How well do first-principles methods describe EuAuIn (Pnma)?

Band gap. Calculations give 0.00 eV with PBE and 0.00 eV with r2SCAN. Experiment gives 0 eV (metallic, no gap).

Volume. Calculations give 25.62 Å³/atom with PBE, 26.46 Å³/atom with PBE+U and 25.08 Å³/atom with r2SCAN. Experiment gives 25.03 Å³/atom (diffraction).